Fe-Pb compound Fe3Pb2 (R-3m) by LDA (VWN) => calculated bandgap 0.0 eV
Heusler TiFe2Sn (Fm-3m) by PBE (remark: doubtful) => average DOS within approximately ±0.2 eV of the Fermi level 0.127 states/eV per atom
Ta-W compound TaW3 (Ama2) by PET-MAD-S 1.6 (machine-learned potential) => formation enthalpy 0.0 eV per atom
NaFeO2 (sodium iron oxide) (C2/m), (100) biaxial strain, ε = +0.5% by SCAN => net magnetization 0.0 Bohr magnetons per atom; vs experiment: unstrained NaFeO2 (R-3m): saturation moment per atom = 1.25 μB (in a saturating field, pulsed-field magnetization to 25 T)
ordered YTa0.5Nb0.5O4 (C2), (010) biaxial strain, ε = +2.4% by PBEsol => unit-cell edge length a 7.126 angstrom, b 10.71 angstrom, c-axis length 5.168 angstrom, mass density 6.445 g/cm³, mean nearest-neighbor separation 1.974 angstrom, minimum distance from Y to its nearest neighbors 2.338 angstrom
Hg5S3Se2 (I-4m2) by Stillinger-Weber (force field) => lowest optical phonon frequency at Γ (imaginary shown as negative) 39.00 1/cm
ordered Mg0.125Cd0.25Zn0.625Se (P3m1) by MS2 => calculated bandgap 1.3 eV
Ba3MgV2O9 (barium magnesium vanadium oxide) (P-3m1) by PBE+U => maximum site-projected spin moment 0.000 Bohr magnetons
ordered W0.5Mo0.5O3 (I4/mmm), (100) biaxial strain, ε = +1.5% by PBEsol => average volume per atom 14 Å3/atom
S2 Se5 Zn7 (R3m), +2.25% [0001] uniaxial strain, lateral dimensions fixed by SevenNet-l3i5 (machine-learned potential) => energy relative to the unstrained structure 3.781 meV/atom, σ (uniaxial, tension positive) 2.356 GPa
Cl6 In1 K1 Na1 Rb1 (F-43m) by PBEsol => average volume per atom 28 Å3/atom
Fe-Pt compound FePt5 (P-3m1) by PBEsol => average DOS within approximately ±0.2 eV of the Fermi level 1.260 states/eV per atom, spin polarization around the Fermi energy -1.07 %, maximum site-projected spin moment 2.924 Bohr magnetons
C15 TiCo2 (Fd-3m), [001] axis strained uniaxially by -3% by EAM (force field) => energy relative to the unstrained structure 5.564 meV/atom, σ (uniaxial, tension positive) -4.416 GPa
Ba2TiSnO6 (barium titanium tin oxide) (P4/mmm) by PBEsol => average volume per atom 13 Å3/atom
Cu-Fe compound CuFe (P-6m2), at the lattice parameters of NiFe by PBEsol => net magnetization 1.1 Bohr magnetons per atom; vs experiment: unstrained CuFe (alloy, Fm-3m): saturation moment per atom = 1.162 μB (0 K, saturation magnetization)
Ti-Mo-Co compound TiMoCo6 (P4/mmm) by SevenNet-0 (machine-learned potential) => average volume per atom 12 Å3/atom
Al7 As5 P2 (R3m) by PET-MAD-S 1.6 (machine-learned potential) => elastic stiffness coefficient c44 36.57 GPa, Hill-averaged Poisson ratio 0.254, empirically estimated Vickers hardness 6.287 GPa, isotropic aggregate VP 6.150 km s⁻¹, polycrystalline transverse sound velocity 3.531 km s⁻¹, elastic Debye temperature θD 415.4 K
Ni (Fm-3m) by PBEsol => average DOS within approximately ±0.2 eV of the Fermi level 1.673 states/eV per atom, average vF 2.792 10⁵ m/s, spin polarization around the Fermi energy -79.81 %, GH 106.0 GPa, polycrystalline Young's modulus (Hill) 275.2 GPa, elastic stiffness coefficient c11 313.5 GPa; vs experiment: shear modulus = 79 GPa (fcc, commercial purity), Young's modulus = 214 GPa (293 K), C11 = 248.1 GPa (single crystal, 300 K)
brucite-type H2CoO2 by optB88-vdW (remark: doubtful: the average over energy may be far from the value at the Fermi level itself, and can even change the other way) => average DOS within approximately ±0.2 eV of the Fermi level 0.976 states/eV per atom
CoNiBr4 (cobalt nickel bromide), 2D slab, under an in-plane biaxial strain of +2.25% by LDA => maximum site-projected spin moment 2.310 Bohr magnetons, energy relative to the unstrained structure 7.141 meV/atom, avg. in-plane σ2D (tension > 0) 1.344 N/m
CPb3 (Pm) by PET-OMAD-S (machine-learned potential) => GH 5.11 GPa, polycrystalline Young's modulus (Hill) 14.15 GPa
Mo3SnS8 (Pmm2), -1.2% biaxial strain in the (010) plane by GFN1-xTB (tight binding) (remark: doubtful: it relaxed to a cell whose proportions differ from the given one's by over 8%) => average volume per atom 18 Å3/atom
B4 Pb1 Zn1 (Pmmm) by TPSS (remark: doubtful: it includes the strain energy of another functional's geometry) => formation enthalpy 0.6 eV per atom
Fe-Pt compound Fe7Pt (Cmmm) by PBEsol => net magnetization 2.3 Bohr magnetons per atom